Calculated properties

We ran SevenNet-l3i5 (machine-learned potential) on PtPd<sub>2</sub>NiGe<sub>2</sub> (P-4m2) and found that its bulk modulus B<sub>0</sub> is 151 GPa.
We ran PBEsol on Sr2ScPO6 (Fm-3m) and found that its bulk modulus B<sub>0</sub> is 184 GPa.
We ran PET-MAD-S 1.6 (machine-learned potential) on RbBe<sub>4</sub>As<sub>3</sub> (P4/mmm) and found that its bulk modulus B<sub>0</sub> is 51 GPa.
When Y<sub>3</sub>Ru<sub>2</sub>Au (P4/mmm) is calculated with PBEsol, the bulk modulus B<sub>0</sub> is 112 GPa.
When MgCO3 (R-3c) is measured, the bulk modulus is 107 GPa (calcite structure, powder, 300 K, high-pressure energy-dispersive XRD). When magnesite (MgCO3) (R-3c) is calculated with r2SCAN, the bulk modulus B<sub>0</sub> is 120 GPa.
We ran PBEsol on Mo<sub>2</sub>NiRh (Pmm2) and found that its bulk modulus B<sub>0</sub> is 280 GPa.
We ran HSE06 on LaCu<sub>2</sub>Ga<sub>2</sub> (I4/mmm) and found that its bulk modulus B<sub>0</sub> is 85 GPa.
We ran PBEsol on ordered AuAlSe<sub>0.5</sub>S<sub>1.5</sub> (P1) and found that its bulk modulus B<sub>0</sub> is 78 GPa.
We ran Stillinger-Weber (force field) on ordered Cd<sub>0.5</sub>Zn<sub>0.5</sub>Se<sub>0.75</sub>Te<sub>0.25</sub> (Cm) and found that its bulk modulus B<sub>0</sub> is 60 GPa.
We ran HSE06 on CaZr2Ru2 (I4/mmm) and found that its bulk modulus B<sub>0</sub> is 109 GPa.
We ran MACE-MPA-0 (machine-learned potential) on Y<sub>2</sub>ScCu<sub>3</sub>O<sub>6</sub> (C2/m) and found that its bulk modulus B<sub>0</sub> is 118 GPa.
When B4NAs2Bi (I-4) is calculated with PBEsol, the bulk modulus B<sub>0</sub> is 147 GPa.
We ran PET-OMat-S (machine-learned potential) on WPt2Cu (Pmmm) and found that its bulk modulus B<sub>0</sub> is 236 GPa.
When LaPtPdAu (Pmmm) is calculated with PET-OMAD-S (machine-learned potential), the bulk modulus B<sub>0</sub> is 123 GPa.
We ran rVV10 on ZrMo2S8 (C2/m) and found that its bulk modulus B<sub>0</sub> is 32 GPa.
We ran PBEsol on Sc<sub>4</sub>P<sub>3</sub>Se (I4/mmm) and found that its bulk modulus B<sub>0</sub> is 102 GPa.
We ran HSE06 on ordered PbS<sub>0.4</sub>Se<sub>0.6</sub> (R-3m) and found that its bulk modulus B<sub>0</sub> is 53 GPa.
We ran PBEsol on BaZnAlSi<sub>2</sub> (I-4m2) and found that its bulk modulus B<sub>0</sub> is 67 GPa.
We ran PBEsol on MgTiPdIn (P4mm) and found that its bulk modulus B<sub>0</sub> is 82 GPa.
When Ti4CuZn (P4/mmm) is calculated with PBEsol, the bulk modulus B<sub>0</sub> is 129 GPa.
We ran SevenNet-0 (machine-learned potential) on BiZnAsO (R-3m) and found that its bulk modulus B<sub>0</sub> is 73 GPa.
When ordered Mg<sub>0.25</sub>Hg<sub>0.75</sub>S<sub>0.5</sub>Se<sub>0.25</sub>Te<sub>0.25</sub> (Cm) is calculated with MACE-MPA-0 (machine-learned potential), the bulk modulus B<sub>0</sub> is 35 GPa.
We ran rVV10 on ordered AlSiTe<sub>0.75</sub>S<sub>0.25</sub> (Pm) and found that its bulk modulus B<sub>0</sub> is 34 GPa.
We ran MACE-MPA-0+D3(BJ) (machine-learned potential) on In2Ga4Te3SSe2 (Cm) and found that its bulk modulus B<sub>0</sub> is 21 GPa.